DFT results

[r2SCAN] Pt2Cu3Al3 (space group Pn-3m): cell volume per atom = 13 Å³ per atom
[r2SCAN] PaPtGa (space group F-43m): cell volume per atom = 23 Å³ per atom
[HSE06] MgF2 (magnesium difluoride) (space group I4_1/amd): cell volume per atom = 12 Å³ per atom [experimental value: MgF2 (P42/mnm): volume = 10.73 Å³/atom (diffraction)]
[r2SCAN] Be2(BO3)Br (space group R-3c): cell volume per atom = 13 Å³ per atom